We ran r²SCAN on Rb (rubidium) in Im-3m and found that its lattice parameter a is 5.747 angstrom. As measured, it has a = 5.709 Å (bcc, 292 K).

We ran r2SCAN+D3 on natrotantite (Na2O11Ta4) and found that its lattice parameter a is 6.194 angstrom and its unit-cell edge length c is 36.585 angstrom. Experimentally, it has a = 6.208, c = 36.659 Å (hexagonal).

When rocksalt quicklime is calculated with r2SCANh, the lattice parameter a is 4.789 angstrom. Experiment gives CaO (Fm-3m) a = 4.799 Å (lime, cubic).

We ran rev-vdW-DF2 on delafossite CoPdO2 in R-3m and found that its lattice parameter a is 2.838 angstrom and its unit-cell edge length c is 17.782 angstrom. Measurements on it find a = 2.83, c = 17.743 Å (delafossite).

We ran vdW-DF-cx on PbCu2O2 in C2/c and found that its lattice parameter a is 8.095 angstrom, its b-axis lattice constant is 8.197 angstrom, its unit-cell edge length c is 6.079 angstrom and its angle between the a and c axes is 133.08 degrees. In the lab, it shows a = 8.223, b = 8.289, c = 6.015 Å (diffraction, on the paper's own axes).

When Fe3Al2Si3O12 in Ia-3d is calculated with MS2, the lattice parameter a is 11.508 angstrom. In experiments on it, a = 11.526 Å (almandine).

We ran AM05 on BaMn2Sb2 in I4/mmm and found that its lattice parameter a is 4.309 angstrom and its unit-cell edge length c is 13.691 angstrom. As measured, it has a = 4.397, c = 14.33 Å (tetragonal ThCr2Si2-type, single crystal, 300 K, single-crystal XRD).

We ran r2SCAN+U on lanthanum orthoferrite (LaFeO3) and found that its lattice parameter a is 5.588 angstrom, its b-axis lattice constant is 7.869 angstrom and its unit-cell edge length c is 5.557 angstrom. When it is measured, a = 5.565, b = 7.855, c = 5.556 Å (orthorhombic perovskite, Pnma setting, powder X-ray diffraction, on the paper's own axes).